At the r²SCAN+rVV10 level, CuPtCa$_2$P$_2$ (P$\bar{6}$m2) shows a minimum plasma energy over polarizations of 0.76 eV, a flat-surface solar absorptance of 55 %, a −Re(ε)/Im(ε) at a wavelength of 633 nm of 0.00 and a power reflection coefficient at 633 nm of 37 %.
At the DFT (r2SCAN) level, alpha-V2O5 (Pmmn) shows a pressure derivative of the average refractive index (dn/dP) of 47.97 10⁻³ per GPa, a maximum stress-optic constant C of 23.13 per TPa, a largest longitudinal-mode acousto-optic figure of merit of 139.34 10⁻¹⁵ s³/kg and a max. Brillouin FOM (n⁷p²/ρv) of 1619.2 10⁻⁹ m² s/kg.
At the r²SCANh level, GaLaH$_6$ (R$\bar{3}$) shows an atomic volume of 9.6 A^3/atom.
At the DFT (r2SCAN) level, Mn$_2$MgAs$_2$ (P$\bar{3}$m1) shows a theoretical density of 4.84 g/cm^3 and an atomization energy per atom of 3.33 eV per atom.
According to DFT (r2SCAN), TcReTi (P4/mmm) has an atomic volume of 14.7 A^3/atom.
Experiment gives Rh2BaB2 (I4/mmm) a volume of 17.24 Å³/atom (diffraction). At the DFT-PBEsol level, Rh$_2$BaB$_2$ (I4/mmm) shows an atomic volume of 17.0 A^3/atom.
At the DFT-PBE level, CaSiP (P$\bar{6}$m2) shows a net spin moment of 0.00 μB/atom.
According to hybrid DFT (HSE06), cubic potassium hexafluoroaluminate has a calculated min. direct gap of 8.83 eV.
According to DFT (r2SCAN), Sn$_4$NiSr (Cmcm) has an atomic volume of 24.6 A^3/atom.
At the DFT-PBEsol level, Sc2Sn7 (I-4m2) shows an atomic volume of 24.4 A^3/atom.
At the DFT-PBEsol level, W$_2$BiLiO$_8$ (C2) shows a net spin moment of 0.00 μB/atom.
At the DFT (r2SCAN) level, Mg$_2$BaSi$_2$ (I4/mmm) shows a r2SCAN resistivity of a square wire of width 8 nm at room temperature of 124.4 μΩ cm.
When As2Se3 (phase not stated) is measured, the electron mass is 0.36 m_e. According to DFT (r2SCAN), As2Se3 (R-3m) has an electron density-of-states effective mass of 0.18 m₀, an effective electron mass m$_n$* in the direction of lowest mass of 0.13 m₀, an electron effective mass in the heaviest direction of 0.38 m₀, a splitting between the lowest and next conduction bands at the conduction band minimum of 0.37 eV, a hole DOS mass of 0.28 m₀ and a hole effective mass in the lightest direction of 0.24 m₀.
At the DFT (r2SCAN) level, Sn$_2$HfO$_4$ (P2$_1$/c) shows a theoretical density of 6.65 g/cm^3, a ΔE vs. competing phases of 52 meV atom⁻¹ and an atomization energy per atom of 5.84 eV per atom.
In experiments on ZrSe3 (P21/m), the volume is 23.74 Å³/atom (diffraction). According to r²SCAN+rVV10, zirconium triselenide (Cmcm) has an atomic volume of 24.5 A^3/atom.
According to r²SCAN with spin-orbit coupling, silver aluminum telluride (P$\bar{4}$m2) has a r2SCAN spin splitting at the valence band maximum of 0.000 meV, an α$_R$ (VBM, r2SCAN) of 0.09 eV Å, a conduction-band-edge spin splitting calculated with r²SCAN of 1 meV, a Rashba parameter at the conduction band minimum (r2SCAN) of 0.16 eV Å and a single-axis share of the spin texture at the conduction band minimum in r²SCAN of 50 %.